Simulation summary

As2O7Sr2 (C2/m, monoclinic) by DFT (r2SCAN) => formation energy from the elements -2.24 eV per atom
Si3V5 (I4/mcm, tetragonal), (110)-oriented surface by DFT (r2SCAN) => γ_surf 2.77 J/m^2
NaSc3Se4 (R-3m) by r2SCAN+rVV10 => density 4.61 g cm⁻³, E_coh 4.92 eV per atom, DOS at the Fermi level 0.448 per eV per atom
C2CrLiO6 (R-3, rhombohedral) by r2SCANh => calculated energy band gap 4.35 eV
Ruddlesden–Popper O10Sr4Ti3, Ga in an interstitial position (Ga_i) by a hydrogen-like model (on r2SCAN's band mass) (remark: a hydrogen-like estimate) => position of the defect's donor level below E_CBM 0.00 eV, distance of the deepest charge transition level from the closer band edge 0.01 eV
Ti3VMo (P21/m), (21-1) surface by DFT (r2SCAN) => γ_surf 2.13 J/m^2
Zr6FeBi2 (P-62m), (10-10) surface by DFT (r2SCAN) => γ_surf 1.20 J/m^2
O5V2 (C2/m, monoclinic) by hybrid DFT (HSE06) => calculated energy band gap 3.14 eV [measured: O5V2 (orthorhombic layered (Pmmn)): optical gap = 2.3 eV (single crystal, 300 K, transmission EELS)]
rhombohedral Bi2Te3 (R-3m, rhombohedral) by r2SCAN+D4 => magnetic moment per atom 0.00 μB per atom
O32Sr23YZr4 (Cmmm, orthorhombic) by r2SCAN0 => magnetic moment per atom 0.02 μB per atom
B20 NiSi (P213, cubic), Al at infinite dilution by DFT (r2SCAN) => solution energy of Al -1.27 eV, Al solution enthalpy at saturation -0.35 eV, change in supercell volume due to one Al atom 0.7 Å3
thiourea (CH4N2S) (Pnma) by r2SCAN+rVV10 => formation energy from the elements -0.26 eV per atom [measured: formation enthalpy = -89.07 kJ/mol (compiled from the NIST WebBook)]
CuGe2Nd3 (Pnma, orthorhombic), (101)-oriented surface by DFT (r2SCAN) => γ_surf 0.94 J/m^2
I6MoTl2 (R-3, rhombohedral) by r2SCAN+rVV10 => formation energy from the elements -0.48 eV per atom
Cl11CsHg5 (C2/m, monoclinic) by r2SCAN+rVV10 => formation energy from the elements -1.05 eV per atom
FeRhSb6 (C2/m, monoclinic), (10-1)-oriented surface by r2SCAN+rVV10 => γ_surf 0.99 J/m^2